Computed values

## Pt3TeSSe4 [Cm], at 3 GPa
r2SCAN meta-GGA results
computed band gap: 0.00 eV

## AuFeO2 [C2/m]
MACE-MPA-0 (machine-learned potential) results
remark: doubtful
shear modulus (Hill average): 51.59 GPa
Young's modulus (Hill average): 137.0 GPa
highest zone-centre vibration of the computed cell: 526.0 cm⁻¹
Poisson's ratio (Hill average): 0.328
longitudinal speed of sound in a polycrystal: 4.703 km/s
transverse speed of sound in a polycrystal: 2.379 km/s

## Ge
r2SCAN meta-GGA results
bulk modulus: 74 GPa
experimental value: bulk modulus = 75 GPa (diamond, 300 K)

## SnGe7 [P3m1]
DFT (PBEsol) results
volume: 24.2 Å³ per atom

## WV2 [Fd-3m]
vdW-DF-cx results
computed band gap: 0.00 eV

## La4N3F3 [P2/m], -3% biaxial strain parallel to (001)
r2SCAN meta-GGA results
computed smallest direct gap: 1.371 eV

## Hf3GeO8 [Cmmm]
MACE-MPA-0+D3(BJ) (machine-learned potential) results
lowest optical phonon at the zone centre (negative if imaginary): 79.60 cm⁻¹

## LaYAlGaO6 [R3], +3% biaxial strain parallel to (0001)
GW (G0W0@PBE) results
computed smallest direct gap: 5.472 eV

## In5Ga2PAs6 [R3m]
PBE+D3(BJ) results
energy of formation: -0.20 eV per atom

## MoSeTe [R3m]
r2SCAN+rVV10 results
remark: without LO-TO splitting
top optical phonon: 321 cm⁻¹

## LaFe4P12 [Im-3]
optB86b-vdW results
remark: doubtful
density of states within about 0.4 eV of the Fermi level: 0.305 states/eV per atom

## Ba2ZrRuO6 [P4/mmm]
MACE-MPA-0 (machine-learned potential) results
bulk modulus: 158 GPa

## corundum V2O3, P = 15 GPa
DFT (PBEsol) results
net moment: 0.42 μB per atom

## Ag5AsBr2 [R-3m]
vdW-DF-cx results
density of states within about 0.2 eV of the Fermi level: 0.210 states/eV per atom

## Na4BaN2 [I41/amd], at 4 GPa
DFT (PBE) results
volume: 20.2 Å³ per atom

## HfZrS4 [P-3m1], P = 2 GPa
PBE+D3(BJ) results
change in volume: -4.636 %

## 1T-SnSSe, P = 4 GPa
HSE06 hybrid DFT results
computed band gap: 0.97 eV
experimental value: SnSSe (alloy, P-3m1): band gap = 1.59 eV (nanostructure, diffuse reflectance)

## Co2SiGe [P4/mmm], +2% [110] uniaxial strain
LDA (VWN) results
net moment: 0.23 μB per atom

## Pb3ZrNb2O9 [P4/mmm], +2% biaxial strain parallel to (001)
r2SCAN meta-GGA results
volume: 14.1 Å³ per atom

## InGaAl2Sb4 [Pm], -1% [001] uniaxial strain
DFT (PBEsol) results
remark: doubtful: the gap is so narrow that the bands may be inverted
hole mass (harmonic mean over directions): 0.088 m_e

## Sr2HfRuO6 [C2/m]
r2SCAN meta-GGA results
net moment: 0.20 μB per atom

## AlN, +1% [0001] uniaxial strain
DFT (PBE) results
mean electron mass: 0.30 electron masses

## defect chalcopyrite HgIn2Se4
DFT (PBE) results
lattice constant a: 6.018 Å
lattice constant c: 11.81 Å
density: 5.795 g/cm³
mean distance to the nearest neighbour: 2.653 Å
shortest distance from In to its first shell of neighbours: 2.641 Å
longest distance from In to its first shell of neighbours: 2.644 Å
experimental value: a = 5.764, c = 11.8 Å (defect chalcopyrite, 298 K), density = 6.3 g/cm³ (defect chalcopyrite)

## BiSbSe3, freestanding sheet
DFT (PBE) results
remark: without LO-TO splitting
top optical phonon: 195 cm⁻¹